DFT results

compound & symmetry & case & functional & remark & result & expt. \\
\hline
In$_3$AlP$_3$Bi & R3m, no. 160 & - & r2SCAN meta-GGA & - & mass density 5.172 g/cm3; mean nearest-neighbour distance 2.512 Å; cell parameter a 8.454 Å; length of lattice vector c 10.48 Å; average nearest-neighbor distance at the 4-coordinate Bi site 2.757 Å & - \\
AuPd$_5$As & P4/mmm, no. 123 & - & HSE06 hybrid DFT & doubtful: it includes the strain energy of another functional's geometry & ΔE$_f$ -0.38 eV/atom & - \\
K$_3$BAsP & Cc, no. 9 & - & DFT (PBEsol) & - & polycrystalline P-wave velocity 3.652 km/s; transverse elastic wave velocity in the polycrystal 1.889 km/s; Debye temperature (elastic) 204.6 K & - \\
TiSi$_2$C$_3$ & P3m1, no. 156 & - & r2SCAN meta-GGA & - & mass density 3.450 g/cm3; mean nearest-neighbour distance 1.912 Å; cell parameter a 3.146 Å; length of lattice vector c 7.865 Å; average nearest-neighbor distance at the 4-coordinate Ti site 2.009 Å & - \\
Mg$_9$InSi$_2$ & P4/mmm, no. 123 & - & DFT (PBEsol) & - & volume 20.0 A^3/atom & - \\
Sc4S7O & Cm & - & SevenNet-0 (machine-learned potential) & doubtful: it relaxed to a cell whose proportions differ from the given one's by over 8% & B$_0$ 71 GPa & - \\
Ga$_4$AsPSb$_2$ & I-4, no. 82 & +0.5% [100] uniaxial strain & PBEsol+D3(BJ) & - & calculated lowest direct band-gap energy E$_{dir}$ 0.344 eV & - \\
B4 MgO & - & - & rigid-ion Morse (force field) & - & volume 12.1 A^3/atom & MgO (Fm-3m): volume = 9.33 Å³/atom (298 K, diffraction) \\
LaCuO2 & P63/mmc & +1% biaxial strain in the (0001) plane, other dimensions held & r2SCAN meta-GGA & - & E$_{strained}$ − E$_{unstrained}$ 2.268 meV atom⁻¹; ⟨σ$_∥$⟩ (tension positive) 2.239 GPa & - \\
GeS$_2$ & P3$_1$21, no. 152 & biaxially strained by -1.5% in the (0001) plane & HSE06 hybrid DFT & - & cell parameter a 5.825 Å; length of lattice vector c 7.040 Å; mass density 3.293 g/cm3; mean nearest-neighbour distance 2.225 Å; minimum distance from Ge to its nearest neighbors 2.225 Å; longest Ge bond length in the first coordination shell 2.234 Å & unstrained GeS2 (phase not stated): density = 3.01 g/cm³ \\
Rb$_2$AgF$_3$ & Immm, no. 71 & - & vdW-DF3-opt1 & - & ΔE$_f$ -2.20 eV/atom & - \\
Mg$_2$CaBN$_3$ & P6$_3$/mmc, no. 194 & biaxially strained by -1.5% in the (0001) plane & HSE06 hybrid DFT & - & calculated lowest direct band-gap energy E$_{dir}$ 2.081 eV; E$_{strained}$ − E$_{unstrained}$ 3.938 meV atom⁻¹; ⟨σ$_∥$⟩ (tension positive) -3.036 GPa & - \\
SrIrZn2 & R3m & -3% biaxial strain in the (0001) plane & HSE12s & without LO-TO splitting & ω$_{max}$(Γ) 256 cm⁻¹ & - \\
BeCd$_5$Se$_2$Te$_4$ & P3m1, no. 156 & - & HSE06 hybrid DFT & - & calculated bandgap 1.11 eV & - \\
Zn$_2$TiSe$_2$S$_2$ & Fmm2, no. 42 & - & rVV10 & doubtful: it includes the strain energy of another functional's geometry & ΔE$_f$ -0.86 eV/atom & - \\
Pb$_4$HgSe$_3$Te$_2$ & R3m, no. 160 & - & GFN1-xTB (tight binding) & - & lowest optical-branch frequency at the BZ center (negative for an imaginary mode) 42.56 cm⁻¹ & - \\
CuAu-ordered AgInS$_2$ & - & - & SOGGA & - & calculated bandgap 0.15 eV & AgInS2 (I-42d): band gap = 1.87 eV (300 K) \\
YPd$_2$Al$_3$ & P6/mmm, no. 191 & biaxially strained by +1.5% in the (10-10) plane & HISS & - & volume 17.8 A^3/atom & - \\
Fr$_4$BiAsSb$_4$ & Fmm2, no. 42 & - & PET-MAD-S 1.6 (machine-learned potential) & - & ΔE$_f$ -0.43 eV/atom & - \\
Au2ZnSiS2Te2 & C2 & - & HSE06 hybrid DFT & - & ΔE$_f$ -0.31 eV/atom & - \\
Ba$_2$AuO$_2$Br & R-3m, no. 166 & - & MACE-MPA-0 (machine-learned potential) & - & ΔE$_f$ -2.12 eV/atom & - \\
Pt$_6$GaSb & Fm-3m, no. 225 & - & PET-OMat-S (machine-learned potential) & - & B$_0$ 195 GPa & - \\
TiMnRhGe & F-43m, no. 216 & using the TiMnRhSn cell parameters & DFT (PBEsol) & - & maximum site-projected spin moment 0.000 μ_B & - \\
HfW$_2$SiC$_4$ & P3m1, no. 156 & - & vdW-DF3-opt1 & - & volume 13.0 A^3/atom & - \\
In$_3$AlGa$_2$P$_5$Bi & Cm, no. 8 & - & MS-PBEl & doubtful: it includes the strain energy of another functional's geometry & ΔE$_f$ -0.23 eV/atom & - \\
rhombohedral RuLaBa2O6 & R-3 & +1% uniaxial strain along [11-20] & PBEsol+DMFT & not the ground state & maximum PM-phase persistent d-shell moment 2.393 μ_B; largest instantaneous d-shell moment m$_{inst}$ 2.704 μ_B & - \\
KCuS & Cmcm, no. 63 & - & SevenNet-l3i5 (machine-learned potential) & - & ΔE$_f$ -0.77 eV/atom & - \\
Pb$_2$SSe & I4$_1$/amd, no. 141 & under 2 GPa & r2SCAN meta-GGA & without LO-TO splitting & ω$_{max}$(Γ) 185 cm⁻¹ & - \\
alpha-ThSi2-type LaGe$_2$ & I4$_1$/amd, no. 141 & - & DFT (PBEsol) & - & electronic DOS in a window of about ±0.2 eV centered on the Fermi energy 0.391 states/eV per atom & - \\
LaNbO$_4$ & I4$_1$/amd, no. 141 & - & AM05 & - & volume 16.4 A^3/atom & LaNbO4 (C2/c): volume = 13.95 Å³/atom (diffraction) \\
Sn$_3$S$_3$Se$_2$Te & P3m1, no. 156 & using the Zr$_3$S$_3$Se$_2$Te cell parameters & r2SCAN+rVV10 & without LO-TO splitting & ω$_{max}$(Γ) 336 cm⁻¹ & - \\
Ti5SnIn2O2 & I4/mmm & - & DFT (PBEsol) & - & calculated bandgap 0.00 eV & - \\